Cd4S3Se in I4/mmm, +1% uniaxial strain along [100] by HISS => calculated E$_g$ 1.24 eV
In$_7$P$_3$Bi$_2$Sb$_2$ in R3m, No. 160 by HISS => calculated E$_g$ 0.00 eV
zinc telluride by DD-RSH-CAM => calculated E$_g$ 2.58 eV; vs measured: band gap 2.26 eV
Mg2SnZn2Te5 in Imm2, on the lattice of Cd2SnZn2Te5 by r2SCAN => calculated E$_g$ 1.25 eV
Fr2AgScBr2Cl4 in I4/mmm by HISS => calculated E$_g$ 5.09 eV
Sc$_4$PdAg$_3$ in P4/mmm, No. 123 by LDA => calculated E$_g$ 0.00 eV
Y2SeSTe in Imm2 by RS-DDH => calculated E$_g$ 2.56 eV
Ba$_2$Ag in I4/mcm, No. 140 by r²SCAN+SOC => calculated E$_g$ 0.00 eV
La$_2$TeSeO$_6$F$_2$ in P1, No. 1 by DD-RSH-CAM+SOC => calculated E$_g$ 7.20 eV
HfTiSe2Te2 in P3m1 by HSE06 => calculated E$_g$ 0.00 eV
KBaBiWO6 in F-43m by PBEsol => calculated E$_g$ 1.91 eV
Hg4SeTe3 in I-42m, on the lattice of Cd4SeTe3 by HSE06 => calculated E$_g$ 0.00 eV